DFT results

Crystal; Space group; System; Method; Remark; Cell volume per atom [Å³ per atom]; measured
SrNbO3; R-3c, No. 167; -; GGA-PBEsol; -; 13; SrNbO3 (Pnma): volume 13.07 Å³/atom (diffraction)
LiAg2NbS4; P-42m; -; vdW-DF3-opt1; -; 26; -
Pd2RhIn3; P-3m1, No. 164; -; SevenNet-0 (machine-learned potential); -; 18; -
ZnCd4S4Te; I-4, No. 82; -; r²SCAN; -; 26; -
MgZr3; Fmmm, No. 69; -; vdW-DF2; -; 23; -
RhZn2Ga; P63/mmc, No. 194; -; SOGGA; -; 15; -
Zn4SnSSe4; R3m; -; r²SCAN; -; 20; -
Ag2Al2Se3Te; C2, No. 5; -3% biaxial strain in the (001) plane; GGA-PBEsol; -; 25; -
HfNi5Al4; P4/mmm, No. 123; -; GGA-PBEsol; -; 12; -
NiAlCu2; I-4m2; -; WC; -; 12; -
bismuth orthoniobate; C2, No. 5; -; r²SCAN; doubtful: two programs disagree under PBEsol; 15; BiNbO4 (P-1): volume 13.55 Å³/atom (diffraction)
Ta6NiPt3; Amm2, No. 38; -; GGA-PBEsol; doubtful: it relaxed to a cell whose proportions differ from the given one's by over 8%; 16; -